Simulation summary

When tetragonal Mo$_{2}$N is calculated with PBEsol, the mean density of states in a window of roughly ±0.2 eV centred on E$_{F}$ is 0.672 states/eV per atom. We ran r2SCAN on a two-dimensional crystal of TaSe$_{2}$ (uniaxially strained by +1.5% along a shortest lattice vector) and found that its mean density of states in a window of roughly ±0.2 eV centred on E$_{F}$ is 0.772 states/eV per atom, its total energy per atom referenced to zero strain is 2.235 meV atom⁻¹ and its in-plane uniaxial stress (+ tensile, − compressive) is 1.342 N/m. When ZrWN2 [R-3m] is calculated with PBE, the mean density of states in a window of roughly ±0.2 eV centred on E$_{F}$ is 0.443 states/eV per atom and the average band velocity magnitude at E$_{F}$ is 6.295 10⁵ m/s. We ran revPBE on AuSn$_{2}$Sb$_{2}$ [Aea2, No. 41] (remark: doubtful) and found that its mean density of states in a window of roughly ±0.2 eV centred on E$_{F}$ is 0.490 states/eV per atom. We ran rVV10 on Ge$_{2}$InSbTe$_{5}$ [P3m1, No. 156] (uniaxially strained by -3% along [1-100]) (remark: doubtful) and found that its mean density of states in a window of roughly ±0.2 eV centred on E$_{F}$ is 0.325 states/eV per atom. When B2 RuTi is calculated with PBEsol, the mean density of states in a window of roughly ±0.2 eV centred on E$_{F}$ is 0.267 states/eV per atom, the average band velocity magnitude at E$_{F}$ is 6.651 10⁵ m/s, the Hill shear modulus is 117.1 GPa, the E$_{VRH}$ is 301.2 GPa, the C$_{11}$ is 451.2 GPa and the C$_{12}$ is 126.4 GPa. We ran revPBE on rock-salt VC and found that its mean density of states in a window of roughly ±0.2 eV centred on E$_{F}$ is 0.587 states/eV per atom, its average band velocity magnitude at E$_{F}$ is 4.514 10⁵ m/s, its Hill shear modulus is 207.8 GPa, its E$_{VRH}$ is 505.7 GPa, its C$_{11}$ is 621.4 GPa and its C$_{12}$ is 135.3 GPa. Experimentally, it has a shear modulus of 159 GPa and a Young's modulus of 430 GPa (polycrystal, ultrasonic). We ran LDA on Ti$_{4}$TaC$_{2}$N$_{3}$ [R3m, No. 160] and found that its mean density of states in a window of roughly ±0.2 eV centred on E$_{F}$ is 0.359 states/eV per atom.